DFT results

DFT-r2SCAN gives NbNiOs(012) (Pnma, orthorhombic) (ISPIN = 1) a surface energy of 2.7 J/m².
DFT-HSE06 predicts that GeSi2Sb (R-3m) has a calculated min. direct gap of 1.26 eV.
r2SCAN with the coupling to phonons gives NiAlSi (P42/mmc) (spin-orbit: if heavy) a r2SCAN electronic specific heat coefficient γ, including any spin-orbit correction of 2.15 mJ/(mol K²).
r2SCAN+rVV10 gives zinc-blende MgS an atomic volume of 23 Å^3/atom. In the lab, MgS (Fm-3m) shows a volume of 17.61 Å³/atom (diffraction).
r2SCAN+U with the gap of HSE06, with independent particles predicts that RhVO₄ (Cc, monoclinic) has an optical constant k of the film at 365 nm of 1.88 and a thin-film refractive index (n) at λ = 365 nm of 2.82.
DD-r2SCANH with spin-orbit coupling predicts that Ruddlesden–Popper Sr3Ti2O7 (I4/mmm) has a calculated band gap of 4.1 eV. Measurements on it find a band gap of 3.44 eV (powder, 295 K, diffuse reflectance).
DFT-r2SCAN gives Ag₂Be₆GaAlO₁₀ (Pm, monoclinic) an incompressibility of 199 GPa.
MPB, on r2SCAN with the gap of HSE06 gives B₅PS (P6₃mc, hexagonal) a shortest wavelength with anomalous dispersion in a waveguide of 601 nm.
DFT-r2SCAN predicts that Co4GaAl3 (Im-3m) has a largest atom-resolved magnetic moment of 0.65 μB, a magnetic polarization J of 0.00 T, an absolute spin polarisation at the Fermi level of 0.00 % and an energetic preference for ferromagnetism over the lowest-lying alternative ordering of -8 meV per magnetic atom.
rev-vdW-DF2 gives CH₂ClF (P2₁, monoclinic) a net magnetic moment μ of 0.0 Bohr magnetons per atom.
DFT-r2SCAN gives ZrIrIn(303̄2) (P6̄2m, hexagonal) a surface energy of 1.6 J/m².
DD-RSH-CAM with spin-orbit coupling predicts that Zn₃Se₂Cl₂ (P4̄m2, tetragonal) has a calculated smallest vertical gap relative to the band gap E_g, both from DD-RSH-CAM of 0.00 eV.
DFT-r2SCAN predicts that Sc2BeBSe (P-6m2) has a ρ of 4.16 g cm⁻³, a decomposition energy (negative if stable) of 69 meV atom⁻¹, an E_coh of 5.13 eV/atom and a DOS(E_F) of 0.51 per eV per atom.
DFT-r2SCAN predicts that Ni₅Be₄Si₂(0001) (P3̄m1, trigonal) (ISPIN = 1) has an electron work function of 4.9 eV.
DFT-r2SCAN gives CaY₄Ga₃ (I4/mcm, tetragonal) a Fermi velocity v_F of 1.98 10⁵ m/s.
DFT-r2SCAN gives NaPtGa₂Al₄ (P4/mmm, tetragonal) an atomic volume of 19 Å^3/atom.